Simulation summary

1. Cd3Pt6CoNi2 in #12: PBEsol+SOC magnetic moment per atom 0.33 μB per atom
2. 4Hb-TaS2 in #194: HSE06+D3(BJ) lowest optical phonon frequency at Γ (imaginary shown as negative) 26.13 cm-1
3. Na2MoBr6 in #148, -4.5% [11-20] uniaxial strain: r²SCAN+rVV10 lowest optical phonon frequency at Γ (imaginary shown as negative) 31.01 cm-1
4. antiperovskite Ca3SnO in #221, ε_biax = +1.5% in the (110) plane: optPBE-vdW mean atomic volume 23.2 A^3/atom; vs measured: unstrained Ca3SnO (Pm-3m): volume 22.59 Å³/atom (diffraction)
5. NbRh in Pm-3m, on the lattice of MnRh: MS2 computed band gap 0.00 eV; vs measured: unstrained NbRh (L1_0, P4/mmm): band gap 0 eV (a metal, no gap)
6. Th4N4BrF3 in #107: PBEsol mean atomic volume 17.3 A^3/atom
7. Mn2CoGa in #99, fixed Mn2CoAl cell: LDA mean density of states in a window of roughly ±0.2 eV centred on E_F 1.035 states/eV per atom, mean Fermi speed 1.661 10⁵ m/s, spin polarization around the Fermi energy 36.42 %, maximum spin magnetic moment on a single atom 2.796 μ_B
8. Ga4AlAsSb4 in R3m: AM05 computed band gap 0.00 eV
9. Y2Si3Al3 in #47: HSE06 (remark: without LO-TO splitting) ω_max(Γ) 309 cm-1
10. ordered Mg0.75Cd0.25O in #12: r2SCAN mean distance between the cadmium site and the 6 closest atoms 2.285 Å
11. KLi2Sb in #166: TASK m_h* (harmonic average over directions) 0.425 m0
12. SrMg2Ti2O7 in #44, pressurized to 4 GPa: MS1 mean atomic volume 10.9 A^3/atom
13. TaNbRu4Pt2 in I4/mmm: HSE06 computed band gap 0.00 eV
14. Ga2SbB2P5 in #8: r²SCANh+SOC (remark: doubtful) computed lowest direct band-gap energy E_dir 1.385 eV
15. TiMoSi4 in C2/m: PBEsol electron-phonon resistivity at 300 K 14.5 micro-ohm cm
16. Ca2Cu3Ga in #8: PBEsol electron-phonon resistivity at 300 K 29.7 micro-ohm cm
17. Mg3ZrPd4 in #123: PET-OMat-S (machine-learned potential) (remark: without LO-TO splitting) ω_max(Γ) 277 cm-1
18. TaAlRu3 in #63: rev-vdW-DF2 mean density of states in a window of roughly ±0.2 eV centred on E_F 0.618 states/eV per atom
19. ordered Mg0.75Hg0.25O in #65: r2SCAN mean atomic volume 10.7 A^3/atom
20. YSc3Al4Sn4 in #8: rev-vdW-DF2 mean density of states in a window of roughly ±0.4 eV centred on E_F 0.425 states/eV per atom
21. V3W2 in #69: r2SCAN mean density of states in a window of roughly ±0.4 eV centred on E_F 1.026 states/eV per atom
22. La2Ag5PtAl4 in #65: PET-OMat-S (machine-learned potential) B_0 83 GPa
23. Ta6NiPt3 in #38: PBEsol mean density of states in a window of roughly ±0.2 eV centred on E_F 0.769 states/eV per atom
24. Pt3Sn2Pb in #155: N12 computed band gap 0.00 eV
25. Sc2Se2Te in #71, ε_biax = +1.5% in the (100) plane: r2SCAN lattice constant a 3.956 Å, unit-cell edge length b 5.457 Å, c-axis lattice parameter 12.86 Å, mass density 4.492 g/cm^3, mean nearest-neighbour distance 2.740 Å, minimum first-shell coordination distance d_min of Se 2.693 Å
26. SnHfO3 in Pm-3m: PBEsol computed band gap 1.69 eV
27. Hf4ZrN4 in #87: HSEsol mean density of states in a window of roughly ±0.2 eV centred on E_F 0.320 states/eV per atom
28. Sc3In2GaN6 in #156: OFR2 enthalpy of formation -1.06 eV per atom
29. AgMnO2 in #12, ε_biax = -1% in the (100) plane: LDA (remark: not the ground state) computed band gap 0.00 eV; vs measured: unstrained AgMnO2 (C2/m): band gap 1.43 eV (powder, indirect optical transition)
30. LaPtI in #164, ε_biax = +0.75% in the (0001) plane: HSE06+D3 out-of-plane strain normal to (0001) -0.843 %
31. IrPtSn4 in #123, ε_biax = +0.8% in the (001) plane: PET-OMat-S (machine-learned potential) energy difference ΔE with respect to the unstrained lattice 1.139 meV/atom, mean in-plane stress σ_∥ (positive = tensile) 1.039 GPa
32. MgScTa in #156: PET-MAD-S 1.6 (machine-learned potential) enthalpy of formation 0.16 eV per atom